Computed values

Y3Ga5O12 garnet / rVV10 / computed Eg (direct) 3.13 eV; vs measured: optical gap = 5.5 eV (295 K, absorption onset)
RbBO2 [R-3c] / vdW-DF3-opt2 / computed Eg (direct) 3.95 eV
chalcopyrite ZnGeAs2 / HSE06 / computed Eg (direct) 0.98 eV; vs measured: band gap = 1.15 eV
alpha-P4S3 [Pnma] / HSE06+D3 / computed Eg (direct) 3.23 eV
tetragonal BaO2 / PBE0 / computed Eg (direct) 4.48 eV
Ca2Ge [Pnma] / r²SCANh / computed Eg (direct) 0.97 eV
Ba3NiTa2O9 [P-3m1] / HSE06+D3 / computed Eg (direct) 5.12 eV
scheelite-type BaWO4, on the r2SCAN structure / an optimally tuned hybrid with spin-orbit coupling / computed Eg (direct) 7.42 eV
double perovskite Sr2YTaO6 / B3LYP / computed Eg (direct) 5.81 eV; vs measured: band gap = 4.7 eV (powder, diffuse reflectance)
green phase BaHo2CuO5 / HSEsol (remark: 4f levels left out) / computed Eg (direct) 3.69 eV
chalcopyrite AgFeSe2 / HSE06+D3 / computed Eg (direct) 1.77 eV
Bi4GeTe7 [P-3m1], on the r2SCAN+rVV10 structure / r²SCAN0 / computed Eg (direct) 1.61 eV; vs measured: band gap = 0.21 eV (electrical resistivity)
Li2ZrF6 [P-31m] / vdW-DF-cx / computed Eg (direct) 6.95 eV
demicheleite-(Cl) (BiSCl) [Pnma] / revPBE (remark: it relaxed far from the starting structure) / computed Eg (direct) 2.02 eV; vs measured: band gap = 1.89 eV (SbSI type)
CuSCN [Pbca], on the r2SCAN structure / LC-ωPBE / computed Eg (direct) 8.74 eV; vs measured: CuSCN (rhombohedral beta-CuSCN, R3m): smallest direct gap = 3.84 eV (film, UV-vis absorption)
B1 HoN, on the r2SCAN structure / LC-ωPBE (remark: 4f levels left out) / computed Eg (direct) 6.11 eV; vs measured: HoN (Fm-3m): smallest direct gap = 1.48 eV (film, optical spectroscopy)
monoclinic TlGaSe2 [C2/c], on the r2SCAN+rVV10 structure / PBEsol-1/2 / computed Eg (direct) 2.41 eV
Bi12TiO20 [I23], on the r2SCAN structure / G0W0 from PBE / computed Eg (direct) 3.91 eV
BiCuOSe [P4/nmm], on the r2SCAN structure / B3LYP / computed Eg (direct) 1.58 eV
CsNbB2O6 [Pmn21] / HSE06+D3 / computed Eg (direct) 5.17 eV
RbInS2 [C2/c] / LDA / computed Eg (direct) 2.12 eV
Na2Ga2GeS6 [Fdd2], on the r2SCAN structure / LC-ωPBE / computed Eg (direct) 8.94 eV; vs measured: band gap = 3.29 eV (orthorhombic)
BaFe2Se3 [Pnma] / HSEsol / computed Eg (direct) 1.98 eV; vs measured: band gap = 0.25 eV (single crystal, 300 K, optical conductivity onset from reflectivity)
KV2O4(IO3)3 [Ima2], on the r2SCAN structure / DD-RSH-CAM with spin-orbit coupling / computed Eg (direct) 3.98 eV
tetragonal scheelite BiVO4 / HSE06, corrected for spin-orbit coupling / computed Eg (direct) 3.28 eV
Gd4GaSbS9 [Aea2] / r²SCANh / computed Eg (direct) 3.22 eV; vs measured: band gap = 2.41 eV (orthorhombic)
defect stannite HgIn2Te4, on the r2SCAN+rVV10 structure / HSE06 with spin-orbit coupling / computed Eg (direct) 0.89 eV; vs measured: band gap = 0.9 eV (defect stannite, single crystal, 300 K, direct, E perpendicular to c, electroreflectance)
InI [Cmcm], on the r2SCAN+rVV10 structure / B3LYP (remark: it relaxed far from the starting structure) / computed Eg (direct) 2.19 eV
ZrCl4 [P2/c] / r²SCANh / computed Eg (direct) 4.88 eV
MgO, on the r2SCAN structure / G0W0 from HSE06 / computed Eg (direct) 8.48 eV; vs measured: band gap = 7.7 eV (approximate)
chalcopyrite AgGaS2, on the r2SCAN structure / HSE06 / computed Eg (direct) 2.25 eV; vs measured: band gap = 2.62 eV (298 K)
Ag2In2GeSe6 [Cc], on the r2SCAN+rVV10 structure / GLLB-SC / computed Eg (direct) 1.23 eV; vs measured: optical gap = 1.59 eV (single crystal, 200 K)